[rev-vdW-DF2] La2STe2 (100) surface (#36), 9.0 Å thick film (remark: doubtful: it includes the strain energy of another functional's geometry): specific surface energy = 0.73 J m-2
[r2SCAN meta-GGA] Ba6NO3F2 (010) surface (#12), 5.9 Å thick film: mean nearest-neighbor separation = 2.585 Å, z_max − z_min of the slab's atomic positions = 3.810 Å, minimum atomic pair distance r_min = 2.507 Å
[rVV10] Pt3SeS5 (#8), freestanding sheet, 2L (remark: doubtful): CBM depth below vacuum = 4.75 eV
[r2SCAN+rVV10] MgHg4Zn3S8 (#156), neutral V_Hg (site 4 of 4), periodic cell with 48 atoms (remark: doubtful: the moment doesn't fit the electron count, so bands are partly filled on this k-mesh): calculated max. energy gap near EF = 0.727 eV, calculated E_gap (HOMO-LUMO) = 0.000 eV
[MACE-MPA-0 (machine-learned potential)] CaMn2Bi2 (#164), neutral Mn_Bi, 30-atom supercell, referenced to the pure elements: defect formation enthalpy ΔHf = 2.66 eV
[DFT (PBEsol)] zircon-type TmVO4 (110) surface, 7.5 Å thick film: calculated bandgap = 0.00 eV [experimental value: bulk TmVO4 (I41/amd): band gap 3.7 eV (optical measurement)]
[r2SCAN meta-GGA] Ti7Al (Fm-3m), neutral Al vacancy, 32-atom cell: average outward breathing displacement of the defect's nearest neighbours = 0.046 Å, maximum displacement of a host atom from its unrelaxed position = 0.046 Å
[vdW-DF2] MgSn4ZnO6, neutral Mg_Sn (site 3 of 4) in a sheet, 36-atom supercell, referenced to the pure elements (remark: doubtful: it includes the strain energy of another functional's geometry): defect formation enthalpy ΔHf = -2.48 eV